First-principles data

La₂Ti₂O₇ (lanthanum dititanate) (C2/m) by DD-r2SCANH => calculated widest gap near the Fermi level 6.984 eV, calculated gap between filled and empty levels 6.984 eV; vs measured: La2Ti2O7 (monoclinic perovskite, P21): band gap 3.8 eV
Ca6Mg5Al (C2/m), neutral Ca vacancy (next to 1 Al, 6 Ca and 7 Mg), 24-atom cell by optB88-vdW => density of states within about 0.4 eV of the Fermi level 0.754 states/eV per atom
Sc₃Rh₂PdGa₃ (P31m) by MS2 => density of states within about 0.4 eV of the Fermi level 0.666 states/eV per atom
Sr₂NiH₅ (I4mm) by r2SCAN+rVV10 => volume 12.7 Å³/atom
MgSc₃Ir₂ (P4/mmm) by mBEEF (remark: doubtful: it includes the strain energy of another functional's geometry) => energy of formation -0.73 eV/atom
V₄FeGe₃ (C2/c), cobalt dopant on an iron site, 1 out of 4 by r²SCAN => lattice constant a 10.62 Å, lattice constant b 9.489 Å, lattice constant c 4.772 Å
RbScTe₂ (P6₃/mmc), neutral rubidium self-interstitial, 32-atom host supercell by TM (remark: doubtful) => net spin moment of the cell 0.269 μB, largest spin moment on one atom 0.022 μB
Tl₄InBr₅ (I4/m) by vdW-DF2 => hole mass (harmonic mean over directions) 0.508 m_e
PtInF6 (C2/m) by PET-MAD-S 1.6 (machine-learned potential) (remark: doubtful: it includes the strain energy of another functional's geometry) => energy of formation -1.95 eV/atom
Y₈P₄Se₃ (C2/m) by r²SCAN => density of states within about 0.4 eV of the Fermi level 0.349 states/eV per atom
In₂Ga₂STe₅ (Cm), neutral gallium self-interstitial, 30-atom supercell, referenced to the pure elements by PBEsol => defect formation energy 0.73 eV
FeIr₂Pd (R3̄m), (112̄0) face, d_slab = 6.7 Å by r²SCAN (remark: doubtful: it includes the strain energy of another functional's geometry) => surface energy 2.45 J/m2
CaB2H8 (P42/m), Ba substituting for Ca, 1 in 4 by HSE06 => calculated widest gap near the Fermi level 6.581 eV, calculated gap between filled and empty levels 6.581 eV
Nb₅Pd₂ (I4/mmm), neutral hydrogen interstitial defect, Nb-rich limit, 35-atom supercell by r2SCAN+SOC (remark: doubtful: it includes the strain energy of another functional's geometry) => defect formation energy -0.36 eV
Ag₂Se (silver selenide) (Pnma), (001) face, d_slab = 13.8 Å by TM (remark: doubtful: the gap is so narrow that the bands may be crossed or inverted) => calculated smallest direct gap 0.069 eV; vs measured: bulk Ag2Se (P212121): band gap 0.15 eV
Au₁₂Ge (Im3̄), (001) face, d_slab = 3.8 Å by r²SCAN (remark: doubtful) => work function 5.38 eV
BaSrCo₃O₅ (Imm2) by rigid-ion Morse (force field) (remark: doubtful: it relaxed to a cell whose proportions differ from the given one's by over 8%) => shear modulus (Hill average) 40.66 GPa, Young's modulus (Hill average) 106.8 GPa, highest zone-centre vibration of the computed cell 599.4 cm⁻¹, energy of mixing from Sr2Co3O5 and Ba2Co3O5 in the Immm structure 10.31 meV/atom, Poisson's ratio (Hill average) 0.314, longitudinal speed of sound in a polycrystal 5.078 km/s
SnPtS2Te2 (Pm), neutral Sn-on-S antisite (next to 1 Pt and 2 Sn), 24-atom cell by rVV10 => density of states within about 0.4 eV of the Fermi level 0.381 states/eV per atom
chalcopyrite CuAlSe2 (I-42d), Ti substituting for Cu, 1 in 10 by vdW-DF2 (remark: doubtful: the moment doesn't fit the electron count, so bands are partly filled on this k-mesh) => calculated widest gap near the Fermi level 0.993 eV, calculated gap between filled and empty levels 0.000 eV; vs measured: undoped CuAlSe2 (I-42d): band gap 2.67 eV (295 K)
Mg₃CdZn₃O₇ (Cm), neutral vacancy on the oxygen sublattice (site 4 of 7), 28-atom supercell, referenced to the pure elements by r²SCAN => defect formation energy 3.43 eV
InSb₂Se (P1̄), (010) face, d_slab = 13.9 Å by sX-LDA => calculated smallest direct gap 1.037 eV
Cs₃Au₂Br (P4/mmm), (110) face, d_slab = 11.9 Å by r²SCAN => ionization energy 4.05 eV
Ba₄Cu₃O₆Se (Im3̄m), neutral selenium on the copper site, 28-atom supercell, referenced to the pure elements by SevenNet-l3i5 (machine-learned potential) => defect formation energy 0.32 eV
ZrNiGe (Pnma), (100) face, d_slab = 13.0 Å by HSE06 => calculated band gap 0.00 eV